C2H8N10 (P21/c): calculated and measured properties

### Volume
| source | value | notes |
|---|---|---|
| r2SCAN+rVV10 | 8.92 Å³/atom | calculated |
| lab | 9.38 Å³/atom | 150 K, diffraction |